Simulation summary

[vdW-DF-cx] PbSe (Cmcm): Voigt–Reuss–Hill shear modulus = 14.51 GPa, aggregate Young's modulus Y (VRH) = 38.85 GPa, energy difference ΔE vs. the rock salt (B1) structure = 50.03 meV atom⁻¹, VRH Poisson's ratio = 0.339; vs experimental value: PbSe (Fm-3m): shear modulus = 25.3 GPa (300 K, ultrasonic pulse-echo), Young's modulus = 64.3 GPa (polycrystal, PECS sintered, resonant ultrasound spectroscopy), Poisson's ratio = 0.29 (300 K, from measured sound speeds, ultrasonic pulse-echo)
[PBE+D3(BJ)] CdBrI (P-4m2), on the lattice of HgBrI: Voigt–Reuss–Hill shear modulus = 5.07 GPa, aggregate Young's modulus Y (VRH) = 13.60 GPa, elastic tensor component C11 = 30.72 GPa, elastic tensor component C12 = 6.33 GPa, elastic tensor component C13 = 11.73 GPa
[MEAM (force field)] MnFeNi (P3m1): Voigt–Reuss–Hill shear modulus = 55.25 GPa, aggregate Young's modulus Y (VRH) = 149.1 GPa, elastic tensor component C11 = 261.6 GPa, elastic tensor component C12 = 126.5 GPa, elastic tensor component C13 = 109.5 GPa, elastic tensor component C33 = 264.1 GPa; vs experimental value: MnFeNi (alloy, Fm-3m): shear modulus = 76.1 GPa (293 K)
[PET-OMat-S (machine-learned potential)] Ni3CoB4 (Pm): Voigt–Reuss–Hill shear modulus = 111.7 GPa, aggregate Young's modulus Y (VRH) = 294.0 GPa, VRH Poisson's ratio = 0.317, polycrystalline longitudinal elastic wave velocity v_l = 7.574 km s⁻¹, transverse sound velocity v_t of the polycrystalline aggregate = 3.924 km s⁻¹, θ_D from elastic constants = 654.8 K
[PET-MAD-S 1.6 (machine-learned potential)] AuGaS3 (Cc): Voigt–Reuss–Hill shear modulus = 19.39 GPa, aggregate Young's modulus Y (VRH) = 50.05 GPa, VRH Poisson's ratio = 0.291, polycrystalline longitudinal elastic wave velocity v_l = 3.366 km s⁻¹, transverse sound velocity v_t of the polycrystalline aggregate = 1.828 km s⁻¹, θ_D from elastic constants = 220.9 K
[r²SCAN+rVV10] ordered Ga0.5Al0.5P0.5Sb0.5 (Pmm2): Voigt–Reuss–Hill shear modulus = 41.04 GPa, aggregate Young's modulus Y (VRH) = 103.0 GPa, VRH Poisson's ratio = 0.255, H_V (empirical estimate) = 6.197 GPa, polycrystalline longitudinal elastic wave velocity v_l = 5.410 km s⁻¹
[PET-OMat-S (machine-learned potential)] Cs2Pb2Br3I3 (Pmmm): Voigt–Reuss–Hill shear modulus = 7.08 GPa, aggregate Young's modulus Y (VRH) = 18.64 GPa
[PET-MAD-S 1.6 (machine-learned potential)] ordered Sb1.5As3.5Ga2 (R3m) (remark: doubtful: the cells may differ in a second way, such as a distortion that only some of them made, so their differences needn't come from the stated change): Voigt–Reuss–Hill shear modulus = 31.39 GPa, aggregate Young's modulus Y (VRH) = 77.64 GPa, elastic tensor component C11 = 107.1 GPa, elastic tensor component C12 = 31.70 GPa, elastic tensor component C13 = 29.05 GPa, elastic tensor component C33 = 62.93 GPa
[SevenNet-l3i5+D3(BJ) (machine-learned potential)] ordered In0.5Ga0.5S (R3m): Voigt–Reuss–Hill shear modulus = 10.19 GPa, aggregate Young's modulus Y (VRH) = 27.49 GPa, elastic tensor component C11 = 79.05 GPa, elastic tensor component C12 = 37.26 GPa, elastic tensor component C13 = 11.19 GPa, elastic tensor component C33 = 33.40 GPa
[GFN1-xTB (tight binding)] rutile titanium(IV) oxide: Voigt–Reuss–Hill shear modulus = 87.76 GPa, aggregate Young's modulus Y (VRH) = 219.2 GPa, energy relative to the C2/m phase = 6.67 meV atom⁻¹; vs experimental value: shear modulus = 111 GPa (rutile), Young's modulus = 283 GPa (rutile, ceramic)
[DFT (PBEsol)] CsBiO3 (Pm-3m), on the lattice of RbBiO3: Voigt–Reuss–Hill shear modulus = 76.25 GPa, aggregate Young's modulus Y (VRH) = 187.9 GPa, elastic tensor component C11 = 244.9 GPa, elastic tensor component C12 = 52.93 GPa, elastic tensor component C44 = 65.33 GPa, VRH Poisson's ratio = 0.232
[PET-OMAD-S (machine-learned potential)] ordered Si0.5Sn0.5 (P-6m2): Voigt–Reuss–Hill shear modulus = 29.65 GPa, aggregate Young's modulus Y (VRH) = 75.82 GPa, elastic tensor component C11 = 97.80 GPa, elastic tensor component C12 = 43.25 GPa, elastic tensor component C13 = 28.02 GPa, elastic tensor component C33 = 119.3 GPa
[PET-OMAD-S+D3(BJ) (machine-learned potential)] 3C-aluminium nitride: Voigt–Reuss–Hill shear modulus = 115.4 GPa, aggregate Young's modulus Y (VRH) = 290.7 GPa, elastic tensor component C11 = 289.1 GPa, elastic tensor component C12 = 157.4 GPa, elastic tensor component C44 = 168.0 GPa, VRH Poisson's ratio = 0.259; vs experimental value: AlN (P63mc): shear modulus = 131 GPa (ceramic, average over several tests, plate impact tests), Poisson's ratio = 0.24 (ceramic, substrate material); AlN (hexagonal, P63mc): Young's modulus = 330 GPa
[DFT (PBE)] K2TiAs2 (Ibam): Voigt–Reuss–Hill shear modulus = 8.95 GPa, aggregate Young's modulus Y (VRH) = 23.59 GPa, VRH Poisson's ratio = 0.318, polycrystalline longitudinal elastic wave velocity v_l = 3.431 km s⁻¹, transverse sound velocity v_t of the polycrystalline aggregate = 1.772 km s⁻¹
[PBE+D3(BJ)] GeSSe (P3m1): Voigt–Reuss–Hill shear modulus = 21.07 GPa, aggregate Young's modulus Y (VRH) = 53.48 GPa, elastic tensor component C12 = 43.94 GPa, elastic tensor component C13 = 17.02 GPa, elastic tensor component C33 = 32.23 GPa, elastic tensor component C44 = 10.94 GPa
[MACE-MPA-0 (machine-learned potential)] MgZn4CoO6 (P3m1) (remark: not the ground state): Voigt–Reuss–Hill shear modulus = 40.83 GPa, aggregate Young's modulus Y (VRH) = 110.8 GPa, elastic tensor component C11 = 189.5 GPa, elastic tensor component C12 = 109.9 GPa, elastic tensor component C13 = 93.52 GPa, elastic tensor component C33 = 187.2 GPa
[SevenNet-0 (machine-learned potential)] KCrAs2S7 (C2): Voigt–Reuss–Hill shear modulus = 6.96 GPa, aggregate Young's modulus Y (VRH) = 18.02 GPa, VRH Poisson's ratio = 0.295, polycrystalline longitudinal elastic wave velocity v_l = 3.030 km s⁻¹, transverse sound velocity v_t of the polycrystalline aggregate = 1.633 km s⁻¹, θ_D from elastic constants = 181.1 K
[r²SCAN+rVV10] strontium dioxide (I4/mmm): Voigt–Reuss–Hill shear modulus = 51.75 GPa, aggregate Young's modulus Y (VRH) = 130.7 GPa, elastic tensor component C11 = 182.8 GPa, elastic tensor component C12 = 74.82 GPa, elastic tensor component C13 = 41.65 GPa
[SevenNet-l3i5 (machine-learned potential)] PbGe7 (Pmm2): Voigt–Reuss–Hill shear modulus = 19.76 GPa, aggregate Young's modulus Y (VRH) = 52.76 GPa, VRH Poisson's ratio = 0.335, polycrystalline longitudinal elastic wave velocity v_l = 3.729 km s⁻¹, transverse sound velocity v_t of the polycrystalline aggregate = 1.856 km s⁻¹, θ_D from elastic constants = 209.6 K
[SevenNet-l3i5 (machine-learned potential)] Hf3Zr3O2 (C2): Voigt–Reuss–Hill shear modulus = 45.89 GPa, aggregate Young's modulus Y (VRH) = 123.8 GPa
[rVV10] ordered SnS0.5Se0.5 (Pmc2_1): Voigt–Reuss–Hill shear modulus = 16.86 GPa, aggregate Young's modulus Y (VRH) = 42.75 GPa, VRH Poisson's ratio = 0.268
[PET-MAD-S 1.6 (machine-learned potential)] HfPbGeSiO8 (P-1): Voigt–Reuss–Hill shear modulus = 108.8 GPa, aggregate Young's modulus Y (VRH) = 280.4 GPa, VRH Poisson's ratio = 0.288, polycrystalline longitudinal elastic wave velocity v_l = 6.828 km s⁻¹, transverse sound velocity v_t of the polycrystalline aggregate = 3.724 km s⁻¹, θ_D from elastic constants = 558.9 K
[PET-OMAD-S (machine-learned potential)] PbSiGeC (R3m): Voigt–Reuss–Hill shear modulus = 39.64 GPa, aggregate Young's modulus Y (VRH) = 101.8 GPa, elastic tensor component C11 = 142.6 GPa, elastic tensor component C12 = 46.77 GPa, elastic tensor component C13 = 41.03 GPa, elastic tensor component C33 = 163.2 GPa
[MACE-MPA-0 (machine-learned potential)] AgHg2GaO4 (P2/m): Voigt–Reuss–Hill shear modulus = 12.94 GPa, aggregate Young's modulus Y (VRH) = 36.85 GPa